At the TM level, the Ru-Ir-Ni compound Ru7IrNi2 [No. 156] (remark: doubtful: it includes the strain energy of another functional's geometry) shows a heat of formation of 0.1 eV per atom.
According to PBEsol, the Sr-La-Cu-Ag compound SrLa2Cu3Ag3 [No. 189] (uniaxial strain ε = +1.6% along [11-20]) has an electronic density of states near the Fermi level (within about 0.2 eV) of 0.653 states/eV per atom, an energy relative to the unstrained structure of 0.810 meV atom⁻¹ and a σ_uniaxial (tensile > 0) of 0.690 GPa.
At the HSE06 level, blue gold (AuIn2) (shear strain of +1.8% between the [001] and [110] directions) (remark: doubtful: the k-mesh, or the interpolation on it, may be too coarse) shows an electronic density of states near the Fermi level (within about 0.2 eV) of 0.305 states/eV per atom and a mean Fermi speed of 13.67 10⁵ m/s.
At the PBEsol level, CdAl4Sb4Se [R3m] shows a conduction-band effective mass of 0.10 m_e.
At the r²SCAN level, the titanium niobium vanadium nitride Ti3Nb2V2N7 [No. 160] (P = 20 GPa) shows an atomic volume of 9 Å3/atom.
According to r²SCAN, Ga7N5P2 [No. 119] (uniaxial ε_[001] = +2%, ε⊥ = 0) has a mean nearest-neighbour (NN) spacing of 2.049 Å, a shortest center-to-vertex distance in the P coordination polyhedron of 2.277 Å and a d_max from P to its first coordination shell of 2.277 Å.
According to PBEsol, the titanium cobalt nickel germanide TiCoNi2Ge2 [No. 99] (cell parameters taken from TiPdNi2Ge2) has a polycrystalline transverse sound velocity of 2.365 km/s and a θD from the mean sound velocity of 331.7 K.
According to PBEsol, Lu3ScHfN4 [Cm] (+1.5% shear strain between [010] and [100]) has an electronic density of states near the Fermi level (within about 0.2 eV) of 0.295 states/eV per atom, an energy relative to the unstrained structure of 1.034 meV atom⁻¹ and a shear stress of 1.609 GPa.
At the PBEsol level, the yttrium arsenide Y2As [No. 129] shows an electronic density of states near the Fermi level (within about 0.2 eV) of 0.735 states/eV per atom, a Voigt–Reuss–Hill shear modulus of 48.89 GPa, a Hill Young's modulus EH of 120.2 GPa, a stiffness matrix element C11 of 125.2 GPa, a stiffness matrix element C12 of 46.99 GPa and a stiffness matrix element C13 of 36.65 GPa.
According to HSE06, MgGaSiN3 [No. 9] ((001) plane strained biaxially by -1%) has a d_max from Si to its first coordination shell of 1.776 Å and a (001) out-of-plane strain of 0.609 %.
At the r²SCAN level, the titanium niobium selenide Ti3NbSe8 [No. 187] shows a computed bandgap energy of 0.0 eV.
In the lab, unstrained USi3 (Pm-3m) shows a volume of 16.44 Å³/atom (diffraction). According to PET-OMat-S (machine-learned potential), the uranium silicide USi3 [No. 221] ((001) plane strained biaxially by +0.5%) has an atomic volume of 16 Å3/atom.